Computed values

Crystal & Space group & System & experiment & Theory & Remark & Result \\
\hline
Ga$_{2}$ZnAs$_{2}$ & Cmmm & - & - & DFT (LDA) & doubtful: the k-mesh, or the interpolation on it, may be too coarse & electronic density of states near the Fermi level (within about 0.2 eV) 0.383 states/eV per atom \\
SnLa$_{2}$SrO$_{6}$ & P2$_{1}$/c & at p = 6 GPa & - & DFT-PBEsol & - & a-axis lattice constant 8.796 angstrom; unit-cell parameter b 5.597 angstrom; lattice constant c 5.939 angstrom; ρ$_{calc}$ 6.589 g/cm^3; mean nearest-neighbour distance 2.145 angstrom; minimum first-shell distance around La 2.211 angstrom \\
Sb2Se3 & Pnma & -1.5% uniaxial strain along [001] & unstrained Sb2Se3 (Pnma): smallest direct gap = 1.22 eV & r2SCAN+rVV10 & - & calculated direct band gap 0.964 eV \\
vacancy-ordered double perovskite SnCs$_{2}$Cl$_{6}$ & - & - & volume = 30.77 Å³/atom (diffraction) & DFT-r2SCAN & - & average volume per atom 32 Å3/atom \\
W$_{7}$Ta & P2/m & uniaxial strain ε = -0.75% along [001] & - & GFN1-xTB (tight binding) & - & ΔE vs. the undeformed cell 0.970 meV atom⁻¹; uniaxial stress (+ tensile, − compressive) -2.780 GPa \\
β-Si$_{3}$N$_{4}$ & - & +4.5% shear deformation between [1$\bar{1}$00] and [11$\bar{2}$0] & Si3N4 (amorphous): electron mass = 0.5 m_e (film, approximate value) & DFT-PBE & - & electron band mass 0.50 m0 \\
Ag$_{3}$Ti & Pm$\bar{3}$m & - & - & EAM (force field) & - & modulus of rigidity (Hill average) 30.92 GPa; VRH Young's modulus 84.76 GPa; elastic stiffness c11 129.2 GPa; elastic stiffness c12 99.42 GPa; elastic stiffness c44 50.14 GPa; Poisson's ratio ν$_{H}$ in the Hill approximation 0.371 \\
Sc$_{2}$O$_{3}$ & Pbcn & - & Sc2O3 (Ia-3): Young's modulus = 241.24 GPa (ceramic, transparent, low porosity); Sc2O3 (cubic, Ia-3): shear modulus = 90 GPa (293 K) & MACE-MPA-0 (machine-learned potential) & - & modulus of rigidity (Hill average) 87.93 GPa; VRH Young's modulus 225.2 GPa \\
CoCr$_{2}$MnGe$_{2}$ & P3m1 & - & - & DFT-PBEsol & not the ground state & average volume per atom 12 Å3/atom \\
Pd$_{4}$Ir$_{4}$GeSi$_{7}$ & Pm & +1.5% shear deformation between [010] and [001] & - & DFT-r2SCAN & - & mean nearest-neighbour distance 2.411 angstrom; minimum first-shell distance around Pd 2.410 angstrom; longest Pd–X distance (X = first-shell neighbor) 3.038 angstrom \\
MgHgBe3S5 & R3m & - & - & PET-OMat-S (machine-learned potential) & - & lowest zone-center optical phonon frequency (negative if imaginary) 36.20 cm-1 \\
AlGa$_{3}$O$_{6}$ & Cm & (001)-plane biaxial strain: -1.5% & Al0.5Ga1.5O3 (alloy, monoclinic beta, C2/m): band gap = 5.15 eV (film, XPS energy loss onset) & DFT-r2SCAN & - & calculated band gap E$_{g}$ 3.5 eV \\
B2 AuZn & Pm-3m & +3% shear strain between [001] and [110] & - & PBE+D4 & doubtful: the differences between the cells may be largely numerical noise or rounding & lowest zone-center optical phonon frequency (negative if imaginary) 151.9 cm-1 \\
demicheleite-(Cl) (BiSCl) & Pnma & +0.5% biaxial strain in the (001) plane & - & DFT (LDA) & - & hole conductivity effective mass (directional harmonic mean) 0.594 m0 \\
Ir$_{3}$Mn$_{3}$La$_{2}$Ge$_{4}$ & P2/m & (001)-plane biaxial strain: -1.5% & - & DFT-r2SCAN & - & calculated band gap E$_{g}$ 0.0 eV \\
Sn$_{8}$AuCo & C222 & - & - & DFT-PBEsol & - & electronic density of states near the Fermi level (within about 0.2 eV) 0.384 states/eV per atom \\
SnSi$_{2}$O$_{6}$ & C2 & (001)-plane biaxial strain: -0.75% & - & rigid-ion Morse (force field) & - & average volume per atom 15 Å3/atom \\
SnFe$_{2}$SrO$_{6}$ & P4/mmm & - & - & DFT-PBEsol & - & electronic density of states near the Fermi level (within about 0.2 eV) 0.317 states/eV per atom; electron spin polarization in an energy window around E$_{F}$ -1.03 %; maximum site-projected spin moment 2.833 μ_B \\
ZrHfS$_{4}$ & - & isolated sheet, -3% equibiaxial in-plane strain & - & DFT-r2SCAN & - & average in-plane stress σ$_{2D}$ (+ tensile, − compressive) -3.461 N/m \\
BaFCl & P4/nmm & - & - & DFT-r2SCAN & - & electron band mass 0.54 m0 \\
fcc Co & - & - & Debye temperature = 410 K (cubic) & RPBE & - & Debye temperature from elastic constants 484.9 K \\
PdPt$_{3}$Si$_{4}$ & Pm & - & - & DFT-PBE & - & heat of formation -0.6 eV/atom \\
CoNi2WO6 & R3 & at 6 GPa & - & DFT-PBE & - & ΔV/V -3.477 % \\
TiZrPb$_{2}$O$_{6}$ & P4/mmm & - & - & DFT-PBEsol & - & average volume per atom 13 Å3/atom \\